Computed values

SrRu2Te5 (P21/c) by DFT (r2SCAN) => computed electronic band gap 0.7 eV
ordered Ba0.4Sr0.6O (No. 164) by DFT (r2SCAN) => computed electronic band gap 3.2 eV
S4 Te2 (No. 12) by hybrid DFT (HSE06) => computed electronic band gap 2.1 eV
PbFCl-type PrOCl by hybrid DFT (HSE06) (remark: 4f levels left out) => computed electronic band gap 5.9 eV
intermetallic Mn4Fe3 (No. 139) by DFT (r2SCAN) => computed electronic band gap 0.0 eV
SrW4Ge (Amm2) by DFT (r2SCAN) => computed electronic band gap 0.0 eV
Al1 La1 S5 Si1 (No. 14) by r²SCAN+rVV10 => computed electronic band gap 3.0 eV
GeS3 (C2) by r²SCAN+rVV10 => computed electronic band gap 2.3 eV; vs experimental value: GeS3 (amorphous): optical gap 2.73 eV
ZnBe3O4 (I-42m) by hybrid DFT (HSE06) => computed electronic band gap 6.4 eV
Tl2W2O7 (thallium tungsten oxide) (No. 2) by hybrid DFT (HSE06) => computed electronic band gap 4.0 eV
CuNiF7 (copper nickel fluoride) (No. 2) by DFT (r2SCAN) => computed electronic band gap 0.3 eV
tetragonal perovskite BiCoO3 by r²SCAN+U => computed electronic band gap 2.1 eV; vs experimental value: band gap 1.7 eV (tetragonal perovskite, powder, soft X-ray emission and absorption)
Al1 C1 N1 W1 (No. 186) by DFT (r2SCAN) => computed electronic band gap 0.5 eV
Y4As2Se3 (C2) by r²SCAN+rVV10 => computed electronic band gap 0.0 eV
BaHgO2 (barium mercury oxide) (No. 140) by hybrid DFT (HSE06) => computed electronic band gap 2.7 eV
Bi2MnSnS6 (bismuth manganese tin sulfide) (No. 134) by r²SCAN+rVV10 (remark: without spin-orbit coupling) => computed electronic band gap 0.2 eV